Computed values

Formula & Space group & Case & Theory & Theoretical direct band gap [eV] & observed \\
\hline
In4Te2SeS & Cm & sheet, 1 layer & HSE06@PBE & 1.622 & - \\
Ca2BaF6 & P-3m1, trigonal & (10-10) surface plane, 10.5-Å-thick slab & HSE06@PBE & 7.818 & - \\
ordered Cd0.5Mg0.5Te & P3m1, trigonal & (11-20) surface plane, 9.1-Å-thick slab & LDA & 2.173 & - \\
lithium metagermanate & Cmc2_1, orthorhombic & (100) surface plane, 9.6-Å-thick slab & HSE06@PBE & 5.598 & bulk Li2GeO3 (Cmc21): optical gap = 6.0 eV \\